Calculated properties

In2GaAlSe6 (space group Cm, no. 8) by r2SCAN meta-GGA => volume 24.6 Å³/atom
Co5Ni (space group P2/m, no. 10), -0.75% (001) biaxial strain by EAM (force field) => volume 11.4 Å³/atom
ordered Mg0.5Zn0.5Te (space group R3m, no. 160) by PET-OMAD-S (machine-learned potential) => volume 30.6 Å³/atom
ordered ZnSe0.5Te0.5 (space group P3m1, no. 156), under an applied pressure of 8 GPa by DFT (PBEsol) => volume 22.5 Å³/atom
CaGa2 (space group P6/mmm) by DFT (PBEsol) => volume 21.3 Å³/atom
Pb2CdS3 (space group P-3m1, no. 164) by RPBE => volume 26.0 Å³/atom
GeSi3C3Sn (space group P3m1, no. 156), under an applied pressure of 9 GPa by GFN1-xTB (tight binding) => volume 13.3 Å³/atom
V2Hf2S7Se (space group P3m1, no. 156) by PBE+D3(BJ) => volume 19.3 Å³/atom
spinel MgY2S4 by DFT (PBEsol) => volume 24.1 Å³/atom
ordered Ta0.5Nb0.5C (space group C2/m, no. 12), under uniaxial strain of -1.6% in the [001] direction by DFT (PBEsol) => volume 10.9 Å³/atom
ordered Ge0.8Sn0.2 (space group C2/m, no. 12) by DFT (PBE) => volume 26.2 Å³/atom
PbHgSeTe (space group P4/mmm, no. 123), under an applied pressure of 6 GPa by DFT (PBEsol) => volume 25.7 Å³/atom
Ta3V (space group P2/m, no. 10), +1.6% (001) biaxial strain by PET-OMAD-S (machine-learned potential) => volume 16.8 Å³/atom
Mg2LiSc3In2 (space group P-4m2, no. 115) by MACE-MPA-0 (machine-learned potential) => volume 22.1 Å³/atom
zinc blende cadmium(II) telluride (space group F-43m, no. 216) by r2SCAN meta-GGA => volume 35.0 Å³/atom; vs measured: volume 34.01 Å³/atom (diffraction)
ordered Mg0.5Zn0.5O (space group P4/mmm, no. 123), under uniaxial strain of -0.8% in the [110] direction by vdW-DF-cx => volume 9.7 Å³/atom